Simulation summary

DFT-LDA predicts that ZnCdGa<sub>4</sub>O<sub>8</sub> in F-43m, No. 216 (at 7.5 GPa) has a computed direct band gap of 2.228 eV.

SCAN gives TiTa in P-3m1, No. 164 a D(E) averaged from about 0.2 eV below to about 0.2 eV above E<sub>F</sub> of 1.294 states/eV per atom and an average Fermi velocity of 3.135 10⁵ m/s.

DFT-LDA gives Ga<sub>4</sub>P<sub>2</sub>AsSb in Cm, No. 8 (+2.25% shear strain between [100] and [010]) a computed bandgap energy of 0.0 eV.

revTPSS predicts that Al<sub>4</sub>P<sub>2</sub>AsSb in Pmm2, No. 25 (at 8 GPa) has a computed direct band gap of 0.443 eV.

DFT (r2SCAN) gives Al2AsBi in P3m1 a G<sub>VRH</sub> of 31.54 GPa, a modulus of elasticity (Hill average) of 79.58 GPa, an elastic tensor component C<sub>11</sub> of 101.0 GPa, an elastic tensor component C<sub>12</sub> of 38.61 GPa, an elastic tensor component C<sub>13</sub> of 24.59 GPa and an elastic tensor component C<sub>33</sub> of 123.1 GPa.

PBE+U gives AgCrS2 in R3m (+2% uniaxial strain along [0001], other dimensions held) a maximum atom-resolved spin moment of 3.137 μB. In the lab, AgCrS2 (R3m) shows an ordered moment of 2.66 μB (for Cr, at 1.5 K, by neutron diffraction, on a powder).

PBE+D3(BJ)+SOC predicts that CuAl in Pm-3m, No. 221 has a D(E) averaged from about 0.2 eV below to about 0.2 eV above E<sub>F</sub> of 0.329 states/eV per atom and an average Fermi velocity of 8.897 10⁵ m/s.

PBE+D3(BJ) predicts that SnGeS<sub>2</sub>Te<sub>2</sub> in Pm, No. 6 has a unit-cell parameter a of 5.910 Å, a b lattice parameter of 3.825 Å, a c-axis lattice parameter of 6.698 Å, a ρ of 5.644 g/cm^3, an average nearest-neighbor distance of 2.659 Å and an interaxial angle β in the conventional cell of 97.14 degrees.

DFT-LDA predicts that ordered AlAs<sub>0.5</sub>Sb<sub>0.5</sub> in P-4m2, No. 115 has a m<sub>h</sub>* (harmonic average over directions) of 0.192 mₑ.

MACE-MPA-0 (machine-learned potential) gives In<sub>2</sub>CO<sub>3</sub> in P6<sub>3</sub>/mcm, No. 193 a V/N of 17 Å3/atom.

SevenNet-0 (machine-learned potential) predicts that HfNiSi in F-43m, No. 216 (+1.5% biaxial strain in the (001) plane) has a V/N of 17 Å3/atom.

SevenNet-l3i5 (machine-learned potential) gives ordered Sc<sub>0.5</sub>Ga<sub>0.5</sub>N in R3m, No. 160 (at 1.5 GPa) a V/N of 13 Å3/atom.

DFT (r2SCAN) predicts that HfWTi<sub>2</sub>O<sub>8</sub> in Cmmm, No. 65 has a unit-cell parameter a of 6.607 Å, a b lattice parameter of 6.670 Å, a c-axis lattice parameter of 6.099 Å, a ρ of 7.242 g/cm^3, an average nearest-neighbor distance of 1.982 Å and a smallest first-neighbour distance of oxygen of 1.965 Å.

DFT (PBEsol) gives Ba<sub>2</sub>SnTiO<sub>6</sub> in Fm-3m, No. 225 (at 3 GPa) (remark: doubtful; without LO-TO splitting) a highest-frequency Γ mode without LO–TO splitting of 763 cm^-1.

DFT (PBEsol) predicts that ZrTa3C4 in C2/m (+1% biaxial strain in the (001) plane) has a V/N of 12 Å3/atom.

DFT (r2SCAN) gives CdMg2ZnS3Se in Cm (+2.4% biaxial strain in the (001) plane, other dimensions held) an electron effective mass m* of 0.21 mₑ.

DFT (r2SCAN) predicts that MnS in P6<sub>3</sub>/mmc, No. 194 has a maximum atom-resolved spin moment of 4.239 μB. Measurements on MnS (α, Fm-3m) find an ordered moment of 5 μB (for Mn, low temperature, neutron diffraction).

DFT (PBEsol) gives NaSb in P2<sub>1</sub>/c, No. 14 a unit-cell parameter a of 6.700 Å, a b lattice parameter of 6.328 Å, a c-axis lattice parameter of 12.34 Å, a ρ of 4.138 g/cm^3, an average nearest-neighbor distance of 3.035 Å and an interaxial angle β in the conventional cell of 117.3 degrees. In the lab, it shows a = 6.8, b = 6.34, c = 12.48 Å (experimental cell quoted from Crystal Structures 1, on the paper's own axes) and a density of 4.03 g/cm³ (monoclinic, calculated from crystal structure).

PET-OMat-S (machine-learned potential) predicts that Ga<sub>2</sub>AlAs<sub>3</sub> in P6<sub>3</sub>mc, No. 186 has a formation enthalpy of -0.4 eV per atom.

DFT (PBE) predicts that CdZn5S4Se2 in P3m1 (+1.6% uniaxial strain along [1-100]) has a computed direct band gap of 1.228 eV.

DFT (PBEsol) gives Co<sub>3</sub>TeO<sub>6</sub> in R-3, No. 148 a magnetic moment of 0.9 Bohr magnetons per atom.

DFT (PBE) gives CaOsS<sub>3</sub> in Pnma, No. 62 a ρ of 5.803 g/cm^3, an average nearest-neighbor distance of 2.472 Å, a unit-cell parameter a of 6.609 Å, a b lattice parameter of 9.082 Å, a c-axis lattice parameter of 6.226 Å and a minimum nearest-neighbour distance for Os of 2.406 Å.

DFT (r2SCAN) gives RuAl<sub>3</sub> in R-3m, No. 166 a V/N of 15 Å3/atom.

DFT-LDA gives Hf2ZrTiN4 in Cm a V/N of 11 Å3/atom.